Computed values

Compound  Symmetry  System  Theory  Remark  Result  measured
U2SbN2  I4/mmm  (100) surface, 7.6 Å film  GGA-PBEsol  -  magnetic moment 0.4 Bohr magnetons per atom  -
copper zinc tin selenide  I-42m, no. 121  -  HSE  doubtful  calculated largest gap near EF 0.646 eV  Cu2ZnSnSe4 (kesterite, I-4): band gap 1.0 eV (approximate value)
cobalt silicide CoSi31  P1, no. 1  far pair  r²SCAN  doubtful: a label or description may not fit the structure that was computed  minimum distance between the two cobalt atoms 3.833 Å  -
intermetallic Ru2CoNi  R-3m, no. 166  (11-20)-oriented surface, 3.9 Å film  HSE  -  electronic density of states near the Fermi level (within about 0.2 eV) 0.337 states/eV per atom; spin polarization near the Fermi level 12.65 %; largest local spin magnetic moment μ_spin 2.314 μB  -
intermetallic Mg3Ag3Zn2  Immm, no. 71  (100)-oriented surface, 5.0 Å film  r²SCAN  -  work function 3.8 eV  -
intermetallic Pt2Ni3Sn4  P3m1, no. 156  (11-20)-oriented surface, 6.2 Å film  HSE  doubtful: it includes the strain energy of another functional's geometry  surface energy per unit area 1.2 J m⁻²  -
cadmium tin selenide CdSn4Se5  I4/mmm, no. 139  (110)-oriented surface, 11.8 Å film  PET-OMat-S (machine-learned potential)  -  surface energy per unit area 0.1 J m⁻²  -
HSbS2  P-1, no. 2  neutral vacancy on the S sublattice (VS) (next to 1 H), 32-atom cell, from the pure elements  MS1  doubtful: it includes the strain energy of another functional's geometry  formation enthalpy 1.0 eV  -
Ru2Ir2Co  R3m  -  MACE-MPA-0 (machine-learned potential)  -  lowest optical phonon frequency at Γ (imaginary shown as negative) 76.02 cm⁻¹  -
barium copper oxide BaCu2O2  I41/amd, no. 141  Cs replacing Ba (CsBa), 1 in 6  LDA+U  -  calculated largest gap near EF 1.750 eV; calculated electronic gap between occupied and empty levels 0.000 eV  -
Li  -  (0001) film, about 15 Å thick  HSE12  -  work function 3.2 eV  -
indium aluminum oxide In3AlO6  P-6m2, no. 187  -  vdW-DF3-opt2  -  me* 0.21 m_e  -
intermetallic Pt2Au  I4/mmm, no. 139  (100)-oriented surface, 7.0 Å film  PET-MAD-S 1.6 (machine-learned potential)  -  surface energy per unit area 1.7 J m⁻²  -
thallium mercury bromide Tl2HgBr4  C2/m, no. 12  (001)-oriented surface, 7.7 Å film  r²SCAN  -  surface energy per unit area 0.1 J m⁻²  -
gadolinium nickelate  Pnma, no. 62  -  HSE  -  magnetic moment 1.6 Bohr magnetons per atom  saturation moment per atom 1.5 μB (powder, in a saturating field, 2 K, magnetization to 14 T)
intermetallic FeCoNi3  P3m1, no. 156  -  GGA-PBEsol  -  electronic density of states near the Fermi level (within about 0.4 eV) 1.216 states/eV per atom; spin polarization near the Fermi level -50.36 %; largest local spin magnetic moment μ_spin 2.380 μB  -
Sn2Pb5Cd3Se4Te6  C2, no. 5  -  HSE  -  calculated Eg 0.5 eV  -
Ga4P3Sb  Cm, no. 8  -  SevenNet-l3i5 (machine-learned potential)  -  heat of formation -0.3 eV per atom  -
Pb3SnOs4V4Li4  P-43m, no. 215  -  PBEsol+DMFT  -  max. long-lived d moment (PM state) 0.130 μB; largest instantaneous d-electron local moment 1.907 μB  -
yttrium copper sulfide YCuS2  P3m1, no. 156  -  MS1  -  me* 0.77 m_e  -
Cd3AsI3  Pm, no. 6  neutral He interstitial (He_i), 28-atom cell, from the pure elements  HSE  doubtful: it includes the strain energy of another functional's geometry  formation enthalpy 0.2 eV  -
strontium calcium selenide Sr2CaSe3  Cmcm, no. 63  -  r²SCAN  -  reciprocal of the direction-averaged inverse hole effective mass 0.403 m_e; formation energy referenced to the P63/mmc phases of CaSe and SrSe 11.09 meV atom⁻¹  -
SnSi7C8  C2, no. 5  -  HSE  -  calculated largest gap near EF 2.332 eV; calculated electronic gap between occupied and empty levels 2.332 eV  -
intermetallic CaPd2NiGa4  R-3m, no. 166  (10-10)-oriented surface, 6.0 Å film  r²SCAN  -  electronic density of states near the Fermi level (within about 0.2 eV) 0.489 states/eV per atom  -